Computed values

Hf4Si3GeS4 (I-42m) / PBEsol / volume per atom: 16.3 Å^3/atom
antiperovskite CdCNi3 (Pm-3m) / AM05 / volume per atom: 11.0 Å^3/atom
antifluorite K2S / PW91 / volume per atom: 34.2 Å^3/atom [measured: volume 33.65 Å³/atom (diffraction)]
rock-salt LiBr / r2SCAN / volume per atom: 20.8 Å^3/atom [measured: volume 20.81 Å³/atom (diffraction)]
rock-salt SrS, ε_[111] = +1.2%, uniaxial / PET-OMAD-S (machine-learned potential) / volume per atom: 26.7 Å^3/atom [measured: unstrained SrS (Fm-3m): volume 27.27 Å³/atom (diffraction)]
CsCl-type MgAu / PBEsol / volume per atom: 17.3 Å^3/atom [measured: volume 17.31 Å³/atom (diffraction)]
L10 AuCu (P4/mmm) / PBE / volume per atom: 14.9 Å^3/atom [measured: volume 14.39 Å³/atom (diffraction)]
IrCu2Al3 (P4/mmm) / LDA / volume per atom: 12.7 Å^3/atom
TiAgGa2 (P3m1) / optB88-vdW / volume per atom: 17.5 Å^3/atom
K4TeSe (P4/mmm) / PBEsol / volume per atom: 40.5 Å^3/atom
PbSb2O6-type CaSb2O6 (P-31m) / PET-OMat-S (machine-learned potential) / volume per atom: 13.9 Å^3/atom [measured: volume 13.27 Å³/atom (294 K, diffraction)]
B2 ScCd / PBEsol / volume per atom: 21.2 Å^3/atom
SiGe (P-3m1), +1% biaxial strain in the (0001) plane / Tersoff (force field) / volume per atom: 21.6 Å^3/atom
AlAs / r2SCAN+D3(BJ) / volume per atom: 22.6 Å^3/atom [measured: volume 22.67 Å³/atom (diffraction)]
rock-salt ZrC (Fm-3m) / LDA / volume per atom: 12.4 Å^3/atom [measured: volume 12.98 Å³/atom (298 K, diffraction)]
Al2PSb (P-4m2), P = 2 GPa / PBEsol / volume per atom: 23.9 Å^3/atom
bcc Ta, ε_biax = +1% in the (001) plane / PBEsol / volume per atom: 17.8 Å^3/atom [measured: unstrained Ta (Im-3m): volume 18.06 Å³/atom (diffraction)]
YNi2Si2 (I4/mmm) / r2SCAN / volume per atom: 14.8 Å^3/atom [measured: volume 14.97 Å³/atom (diffraction)]
LaYO3 (R-3c) / MACE-MPA-0 (machine-learned potential) / volume per atom: 15.8 Å^3/atom
vacancy-ordered double perovskite Cs2SnCl6 / r2SCAN / volume per atom: 31.8 Å^3/atom [measured: volume 30.78 Å³/atom (diffraction)]
InP, ε_[110] = -2.4%, uniaxial / PBE / volume per atom: 26.1 Å^3/atom [measured: unstrained InP (F-43m): volume 25.03 Å³/atom (diffraction)]
Cd2ZnS3 (P3m1) / PBE+D3 / volume per atom: 23.3 Å^3/atom
GeSiC2 (P-6m2), -3% uniaxial strain along [1-100] / r2SCAN+D3(BJ) / volume per atom: 14.7 Å^3/atom
LaSCl (P4/nmm) / PBEsol / volume per atom: 22.8 Å^3/atom [measured: LaSCl (Pbcm): volume 28.01 Å³/atom (diffraction)]